hybrid DFT (HSE06) gives Ag₁₂Al₅Ga in No. 189 a formation energy from the elements of -0.1 eV/atom. r2SCAN+D3(BJ)-ATM gives MgSi₂O₅ in No. 63 a formation energy from the elements of -2.8 eV/atom. SOGGA gives a sheet of MnS6F2 in C2/m (1 layer) (remark: not the ground state; doubtful: it includes the strain energy of another functional's geometry) a formation energy from the elements of -0.6 eV/atom. DFT-PBEsol predicts that layered perovskite Sr₂TiO₄ has a formation energy from the elements of -3.2 eV/atom. Measurements on it find a formation enthalpy of -2288 kJ/mol (298 K, Kubaschewski's thermochemical tables). DFT (r2SCAN) predicts that Ru₄Bi₇Pb in No. 8 has a formation energy from the elements of 0.1 eV/atom. DFT (r2SCAN) predicts that ordered HfSe₀.₅Te₁.₅ in No. 6 (remark: doubtful: it includes the strain energy of another functional's geometry) has a formation energy from the elements of -1.1 eV/atom. DFT (r2SCAN) gives PdCuAl₂ in No. 225 a formation energy from the elements of -0.6 eV/atom. DFT (LDA) gives MgTi₂C in No. 160 (remark: doubtful: it includes the strain energy of another functional's geometry) a formation energy from the elements of -0.5 eV/atom. DFT (r2SCAN) gives Pd3AuSn6 in R-3m a formation energy from the elements of -0.3 eV/atom. DFT (r2SCAN) gives Sc₂Ir in No. 227 a formation energy from the elements of -0.8 eV/atom. SOGGA gives Ta₂Te₂Se in No. 6 (remark: doubtful: it includes the strain energy of another functional's geometry) a formation energy from the elements of -0.4 eV/atom. r2SCAN+SOC gives Ba₃In₂Ge₂ in No. 71 (remark: doubtful: it includes the strain energy of another functional's geometry) a formation energy from the elements of -0.7 eV/atom. DFT-PBEsol gives Ba2Bi2O2Te3 in C2/m a formation energy from the elements of -1.4 eV/atom. MS-PBEl predicts that B₅PAs₃Sb in No. 160 (remark: doubtful: it includes the strain energy of another functional's geometry) has a formation energy from the elements of 0.0 eV/atom. GAM predicts that Cs2ScAgF6 in Fm-3m (remark: doubtful: it includes the strain energy of another functional's geometry) has a formation energy from the elements of -3.0 eV/atom. PET-OMat-S (machine-learned potential) gives LaCoIrGe₂ in No. 119 a formation energy from the elements of -0.7 eV/atom. r2SCAN+D4 gives La2O3 in R-3c a formation energy from the elements of -3.7 eV/atom. As measured, La2O3 (P-3m1) has a formation enthalpy of -1794.1 kJ/mol (298 K). WC predicts that BaMg2S3 in Immm (remark: doubtful: it includes the strain energy of another functional's geometry) has a formation energy from the elements of -1.8 eV/atom. DFT (LDA) predicts that CrB-type YSi in Cmcm (remark: doubtful: it includes the strain energy of another functional's geometry) has a formation energy from the elements of -0.9 eV/atom. As measured, it has a formation enthalpy of -135 kJ/mol (298 K). DFT (r2SCAN) predicts that Pt5Ni4 in I4/mmm has a formation energy from the elements of -0.1 eV/atom. TM gives Ca4RhAg3 in R-3m (remark: doubtful: it includes the strain energy of another functional's geometry) a formation energy from the elements of -0.2 eV/atom. WC predicts that LaAuAl₃Ga₃ in No. 99 (remark: doubtful: it includes the strain energy of another functional's geometry) has a formation energy from the elements of -0.4 eV/atom. MS-B86bl gives CaIn₃Bi₂ in No. 15 (remark: doubtful: it includes the strain energy of another functional's geometry) a formation energy from the elements of -0.2 eV/atom. PET-OMAD-S (machine-learned potential) gives Zr₂SnPt₃Se₆Te₆ in No. 8 (remark: doubtful: it includes the strain energy of another functional's geometry) a formation energy from the elements of -0.5 eV/atom. DFT-PBEsol gives HfVZrCrN₄ in No. 25 a formation energy from the elements of -1.3 eV/atom. DFT-PBEsol gives KNaPdSe₂ in No. 36 a formation energy from the elements of -0.8 eV/atom. DFT (LDA) predicts that Al₃In₂GaP₄As₂ in No. 8 (remark: doubtful: it includes the strain energy of another functional's geometry) has a formation energy from the elements of -0.4 eV/atom. AM05 predicts that Fe₃Co₂Ga in No. 12 (remark: doubtful: it includes the strain energy of another functional's geometry) has a formation energy from the elements of -0.1 eV/atom. hybrid DFT (HSE06) gives Ga₃B₂P₃Sb₂ in No. 160 (remark: doubtful: it includes the strain energy of another functional's geometry) a formation energy from the elements of 0.0 eV/atom. PET-OMat-S (machine-learned potential) gives SnPtS₂Te₂ in No. 44 a formation energy from the elements of -0.3 eV/atom. optB86b-vdW gives MgRuO₄ in No. 13 (remark: doubtful: it includes the strain energy of another functional's geometry) a formation energy from the elements of -1.7 eV/atom. DFT (LDA) predicts that Ti₂Al in No. 194 (remark: doubtful: it includes the strain energy of another functional's geometry) has a formation energy from the elements of -0.3 eV/atom.